Computed values

We ran DFT-HSE06 on F3Li3MoO3 (space group R3, No. 146) and found that its average volume per atom is 10.3 Å³/atom. We ran GFN1-xTB (tight binding) on cubic AsB and found that its average volume per atom is 13.1 Å³/atom. In experiments on it, the volume is 13.63 Å³/atom (diffraction). When MgCN2 (space group R-3m) is calculated with DFT-PBEsol, the average volume per atom is 10.9 Å³/atom. When Ag5AlPd (space group P1, No. 1) is calculated with DFT-PBEsol, the average volume per atom is 16.0 Å³/atom. We ran B3PW91 on BaLaAsSe (space group R3m) and found that its average volume per atom is 33.0 Å³/atom. When Cu2TeY2 (space group P-6m2, No. 187) is calculated with DFT-PBEsol, the average volume per atom is 22.4 Å³/atom. We ran PET-OMat-S (machine-learned potential) on AsC2GaMn4 (space group P-6m2, No. 187) and found that its average volume per atom is 11.4 Å³/atom. When In2NaNi2 (space group P-1, No. 2) is calculated with DFT-r2SCAN, the average volume per atom is 19.8 Å³/atom. When Br2Cl2Cs2F2Ge (space group Fmmm, No. 69) is calculated with DFT-r2SCAN, the average volume per atom is 30.1 Å³/atom. When FeSi2 (space group P42/mnm, No. 136) is calculated with DFT-PBEsol, the average volume per atom is 14.4 Å³/atom. As measured, FeSi2 (P4/mmm) has a volume of 12.88 Å³/atom (diffraction). When AgCu2PSe4 (space group I-42m, No. 121) is calculated with DFT-r2SCAN, the average volume per atom is 21.7 Å³/atom. We ran DFT-PBEsol on BeBr3Cs (space group Cmc21, No. 36) and found that its average volume per atom is 32.7 Å³/atom. When Cd4Te3Se (space group Cm) is calculated with DFT-HSE06, the average volume per atom is 33.7 Å³/atom. We ran DFT-PBEsol on ordered Si0.125Ge0.875 (space group Amm2, No. 38) and found that its average volume per atom is 23.9 Å³/atom. When HfScTi6 (space group Amm2, No. 38) is calculated with DFT-r2SCAN, the average volume per atom is 18.7 Å³/atom. When NOSbTh2 (space group I-4m2, No. 119) is calculated with DFT-PBEsol, the average volume per atom is 20.5 Å³/atom. When Co2Hf2Zn (space group Immm, No. 71) is calculated with PET-OMat-S (machine-learned potential), the average volume per atom is 15.5 Å³/atom. We ran DFT-r2SCAN on Ag12AuIn3 (space group Im-3m, No. 229) and found that its average volume per atom is 18.1 Å³/atom. When Si (space group C2/m, No. 12) is calculated with DFT-r2SCAN, the average volume per atom is 21.6 Å³/atom. Experiment gives Si (Fd-3m) a volume of 20.02 Å³/atom (298 K, diffraction). We ran DFT-r2SCAN on Co2Fe2Ni (space group I4mm, No. 107) and found that its average volume per atom is 11.2 Å³/atom. When Zr3GaO (space group Cmcm) is calculated with DFT-r2SCAN, the average volume per atom is 17.0 Å³/atom. We ran DFT-r2SCAN on In5Pt4Rh2Sn3 (space group Pm, No. 6) and found that its average volume per atom is 20.8 Å³/atom. When orthorhombic AgCNS (space group Pnnm) is calculated with DFT-r2SCAN, the average volume per atom is 20.0 Å³/atom. In the lab, AgCNS (Pnnm) shows a volume of 20.16 Å³/atom (diffraction). When Zn5TeS2Se2 (space group P1) is calculated with Stillinger-Weber (force field), the average volume per atom is 22.8 Å³/atom. When AuPt2Zn (space group C2/c, No. 15) is calculated with HSE12s, the average volume per atom is 15.4 Å³/atom. We ran DFT-HSE06 on ordered Ga0.4Al0.6P (space group C2, No. 5) and found that its average volume per atom is 20.4 Å³/atom. We ran rev-vdW-DF2 on BiSbSeTe2 (space group Cm, No. 8) and found that its average volume per atom is 31.7 Å³/atom. When FeCoPt3Ni4 (space group Cm) is calculated with DFT-HSE06, the average volume per atom is 13.1 Å³/atom. We ran DFT-r2SCAN on Cd3S2SnTe2 (space group Pmm2, No. 25) and found that its average volume per atom is 25.1 Å³/atom. We ran DFT-PBEsol on Ti3Rh6Fe2Co (space group C2/m) and found that its average volume per atom is 13.1 Å³/atom. When Co3Fe2PdPt (space group Cm, No. 8) is calculated with EAM (force field), the average volume per atom is 12.2 Å³/atom. We ran PET-OMat-S (machine-learned potential) on CoFe3Mn (space group Imm2, No. 44) and found that its average volume per atom is 11.0 Å³/atom.